With optB88-vdW, we obtain for ScSnSbTe4 (R3m) (-2% [0001] uniaxial strain) an atomic volume of 32.6 A^3/atom.
Calculations on wurtzite cadmium monoxide (-1% [1-100] uniaxial strain) with SOGGA yield an atomic volume of 16.2 A^3/atom. Measurements on unstrained CdO (Fm-3m) find a volume of 12.95 Å³/atom (diffraction).
Calculations on SrRh2Zn (R-3m) with HSE06 yield an atomic volume of 22.2 A^3/atom.
Calculations on La5Ga (Cmmm) with PET-OMat-S (machine-learned potential) yield an atomic volume of 32.5 A^3/atom.
With PBEsol, we obtain for RbMgN3O6 (R3) an atomic volume of 12.6 A^3/atom.
With HISS, we obtain for LaHS2 (P21/m) an atomic volume of 22.3 A^3/atom.
Calculations on BeZn2Te3 (Imm2) with PET-OMAD-S+D3(BJ) (machine-learned potential) yield an atomic volume of 24.9 A^3/atom.
With PBEsol, we obtain for MgTl2SiTe4 (I-42m) an atomic volume of 30.1 A^3/atom.